Q: What does r2SCAN meta-GGA give for Al2O3 (space group C2/m, No. 12)?
A: The volume is 9.0 Å³/atom.
As measured, Al2O3 (R-3c) has a volume of 8.47 Å³/atom (300 K, diffraction).